Simulation summary

r2SCAN predicts that SnHPO3 (tin(II) phosphite) [#147] has a calculated VBM–CBM gap of 3.2 eV.
HSE06 predicts that Au2 S3 Si1 [#21] has a calculated VBM–CBM gap of 2.5 eV.
r²SCAN+rVV10 gives In2 Ru3 Sb5 [#139] a calculated VBM–CBM gap of 0.0 eV.
r2SCAN predicts that Mg2TaN3 [P21/c] has a calculated VBM–CBM gap of 1.7 eV.
HSE06 predicts that As1 Ba1 Ga1 Na1 Sb1 Sr2 Te2 [#14] has a calculated VBM–CBM gap of 1.6 eV.
HSE06 gives Ca1 Se2 Tl2 [#166] a calculated VBM–CBM gap of 1.4 eV.
r2SCAN gives SrLa3Cr2Ru2O12 [Pmc21] a calculated VBM–CBM gap of 0.0 eV.
HSE06 predicts that LaNbO4 (lanthanum niobate) [#88] has a calculated VBM–CBM gap of 5.8 eV. Experimentally, LaNbO4 (C2/c) has an optical gap of 4.35 eV (from a fit that allows for excitons, at an unstated temperature, by diffuse reflectance, on a powder).
r2SCAN predicts that Ge3 K1 Ni4 [#123] has a calculated VBM–CBM gap of 0.0 eV.
HSE06 predicts that GdUO4 [I41/amd] has a calculated VBM–CBM gap of 2.3 eV.
HSE06 gives Hf1 Pd2 [#180] a calculated VBM–CBM gap of 0.0 eV.
HSE06 predicts that H3 N3 Sc4 [#164] has a calculated VBM–CBM gap of 1.0 eV.
HSE06 predicts that LiMg2Hg2AlS6 [P1] has a calculated VBM–CBM gap of 2.7 eV.
an optimally tuned hybrid with spin-orbit coupling gives Ba3 Be2 O8 Sr3 [#174] a calculated VBM–CBM gap of 4.5 eV.
HSE06 predicts that AgInSe2 (silver indium selenide) [#166] has a calculated VBM–CBM gap of 0.1 eV. Experiment gives AgInSe2 (chalcopyrite, I-42d) a band gap of 1.24 eV.
HSE06 predicts that Ni3 Sn2 [#62] has a calculated VBM–CBM gap of 0.0 eV.